First-principles data

- tetragonal Sr3HfRuO7 (#107), +0.8% biaxial strain in the (001) plane: PBE (remark: doubtful) magnetic moment 0.2 μB per atom
- orthorhombic Sn2SiGeO8 (#71), -0.75% biaxial strain in the (001) plane: PBEsol electron effective mass m* 0.24 mₑ
- trigonal Mg2SiO4 (#164), -1% uniaxial strain along [0001]: rigid-ion Morse (force field) (remark: without LO-TO splitting) highest optical phonon frequency at Γ 892 cm⁻¹; vs experiment: unstrained Mg2SiO4 (spinel, Fd-3m): highest zone-centre phonon 837 cm⁻¹ (powder, micro-Raman)
- ZrSnSe4, ultrathin sheet: PBE (remark: without LO-TO splitting) highest optical phonon frequency at Γ 236 cm⁻¹
- tetragonal SnCdO2 (#99): LDA electron effective mass m* 0.32 mₑ
- cubic Co3Au (#221), +3% uniaxial strain along [111]: PBE DOS near E_F (about ±0.2 eV) 1.019 states/eV per atom, mean Fermi velocity ⟨v_F⟩ 3.377 10⁵ m/s, near-E_F spin polarization -73.30 %, maximum local spin moment 1.767 Bohr magnetons
- tetragonal Cu2InAlTe4 (#82): SevenNet-l3i5 (machine-learned potential) C44 26.83 GPa, isotropic Poisson ratio (VRH) 0.318, longitudinal acoustic velocity (polycrystalline average) 3.617 km s⁻¹, speed of sound (shear waves, polycrystal) 1.870 km s⁻¹, Debye characteristic temperature from elastic data 201.6 K
- tetragonal Sr5Cd4Al (#123): PBEsol C33 47.18 GPa, C44 27.29 GPa
- orthorhombic CdSc2S4 (#39): LDA volume per atom 24 Å^3/atom
- InAlN2 (P3m1): r²SCAN lowest q = 0 optical phonon frequency ν_opt (minus sign if imaginary) 151.2 cm⁻¹, average high-frequency dielectric constant 5.610, static refractive index n(0) averaged over directions 2.369
- MnGaGe (P4/nmm): RPBE calculated band gap 0.0 eV
- cubic BaI2 (#225): PBE isotropic Poisson ratio (VRH) 0.343, longitudinal acoustic velocity (polycrystalline average) 2.510 km s⁻¹, speed of sound (shear waves, polycrystal) 1.226 km s⁻¹, Debye characteristic temperature from elastic data 112.4 K
- hexagonal Li3Bi (#194), -0.8% uniaxial strain along [0001]: PBE (remark: doubtful) average high-frequency dielectric constant 10.18, static refractive index n(0) averaged over directions 3.190
- PbSnO2, ultrathin sheet: PBE lowest q = 0 optical phonon frequency ν_opt (minus sign if imaginary) 89.80 cm⁻¹
- K2NiF4-type Ba2PbO4: PBE (remark: without LO-TO splitting) highest optical phonon frequency at Γ 519 cm⁻¹
- L10 AuCu (#123), at 1.5 GPa: WC (remark: doubtful) mean Fermi velocity ⟨v_F⟩ 10.81 10⁵ m/s
- orthorhombic SnMoO5 (#38): PBEsol volume per atom 14 Å^3/atom
- infinite-layer CaCoO2 (#123), +2% uniaxial strain along [100], other dimensions held: PBE magnetic moment 0.5 μB per atom
- CdSn3O4 (P4mm): rev-vdW-DF2 calculated lowest direct bandgap 1.216 eV
- rutile GeO2 (#136): MACE-MPA-0 (machine-learned potential) (remark: without LO-TO splitting) highest optical phonon frequency at Γ 775 cm⁻¹; vs experiment: highest zone-centre phonon 873 cm⁻¹ (rutile-type, 300 K, micro-Raman spectroscopy)
- trigonal TiSnSe4 (#156): PET-MAD-S 1.6+D3(BJ) (machine-learned potential) bulk elastic modulus 35 GPa
- Zr2GeSiO8 (I-4): PBEsol lattice parameter along the a axis 4.799 Å, unit-cell edge length c 10.50 Å, mass density 5.650 g cm⁻³, average nearest-neighbor distance ⟨d_NN⟩ 1.787 Å, smallest first-neighbour distance of oxygen 1.663 Å, longest O bond length in the first coordination shell 1.770 Å
- RbLaZr2O6 (Amm2): HSE06@PBE calculated band gap 5.2 eV
- monoclinic Ge2SiN4 (#6): PBE calculated lowest direct bandgap 3.224 eV